Computed values

| Formula | Space group | System | Theory | Computed E_gap [eV] | experiment |
|---|---|---|---|---|---|
| BaPCl | No. 9 | - | PBEsol | 0.62 | - |
| Ti2Te2P | No. 166 | - | r²SCAN+D3(BJ) | 0.00 | band gap 0 eV (rhombohedral tetradymite type, metallic, no gap) |
| (010)-oriented Ga2AlPAs2 surface | No. 44 | 5.9 Å film | HSE06@PBE | 0.94 | - |
| Au3In2Ga4 | No. 164 | - | PBE+D3(BJ) | 0.00 | - |
| Ir3Rh | No. 12 | - | LDA | 0.00 | - |
| (11-20)-oriented Zn5Se4Te surface | No. 160 | 4.0 Å film | PBEsol | 2.93 | - |
| (010)-oriented Pb2ZrTiO6 surface | No. 38 | 4.0 Å film | LDA | 1.23 | - |
| MgO | Pm-3n | (001) surface, 9.4 Å film | HSE06@PBE | 2.07 | bulk MgO (rock-salt, Fm-3m): band gap 7.8 eV (approximate) |
| (11-20)-oriented In3PAsSb surface | No. 156 | 4.4 Å film | PBE+D3(BJ) | 1.48 | - |
| Sn2SSe | P21/m | - | PBE+rVV10L | 0.56 | - |
| InGaSeTe | - | freestanding sheet | PBE0@PBE | 1.81 | - |
| brookite TiO2 | Pbca | (010) surface, 13.8 Å film | HSE06 | 3.86 | bulk TiO2 (brookite, Pbca): band gap 3.23 eV |
| (10-10)-oriented Ti2NbAl3 surface | No. 164 | 3.9 Å film | PBEsol | 0.00 | - |
| InGaP2 | No. 8 | - | HSE06@PBE | 1.79 | InGaP2 (phase not stated): band gap 1.8 eV |
| PdSeS | No. 14 | - | revPBE | 0.00 | PdSeS (PdS2 type): band gap 0.65 eV |
| (11-20)-oriented NaSnN surface | No. 186 | 5.0 Å film | HSE06 | 1.00 | - |